{"compound": "fluorite titanium dioxide", "space_group": "Fm-3m", "system": "P = 6 GPa", "method": "GFN1-xTB (tight binding)", "calculated lowest direct bandgap [eV]": 0.510, "experiment": "TiO2 (anatase, I41/amd) at ambient pressure: smallest direct gap = 3.98 eV (experiment quoted from earlier work)"}
{"compound": "Pb1 Se2 Sn1", "space_group": "P4/mmm", "method": "DFT-PBE", "remark": "doubtful", "elastic tensor component C44 [GPa]": 17.69, "ν_VRH": 0.253, "longitudinal sound velocity vl (polycrystalline) [km s⁻¹]": 3.507, "vt (polycrystal) [km s⁻¹]": 2.016, "elastic Debye temperature θD [K]": 217.4}
{"compound": "Ca1 Li1 Mg2", "space_group": "P4/mmm", "system": "(001) in-plane biaxial strain of +2.4%", "method": "PBE+D3(BJ)", "volume per atom [A^3/atom]": 25}
{"compound": "C1 Hf3 N2", "space_group": "Cmmm", "method": "WC", "remark": "doubtful: it includes the strain energy of another functional's geometry", "configurational energy (I4/mmm ordering taken as zero) [meV/atom]": -1.348}
{"compound": "Al2 Bi1 O6 Sc1", "space_group": "P4/mmm", "method": "WC", "remark": "doubtful: it includes the strain energy of another functional's geometry", "E_f [eV atom⁻¹]": -2.5}
{"compound": "HfSiC2", "space_group": "P63mc", "method": "PET-OMAD-S (machine-learned potential)", "bulk modulus K [GPa]": 165}
{"compound": "niobium pentoxide", "space_group": "I4/mmm", "method": "DFT-PBE", "remark": "doubtful: it includes the strain energy of another functional's geometry", "E_f [eV atom⁻¹]": -2.5, "experiment": "Nb2O5 (phase not stated): formation enthalpy = -463.2 kcal/mol, or -2.869 eV/atom (298 K)"}
{"compound": "Sn1 Te4 Zr1", "system": "sheet, under an in-plane biaxial strain of +1.6%", "method": "DFT-PBEsol", "elastic strain energy [meV/atom]": 4.047, "mean in-plane stress (σxx + σyy)/2 (negative in compression) [N/m]": 0.855}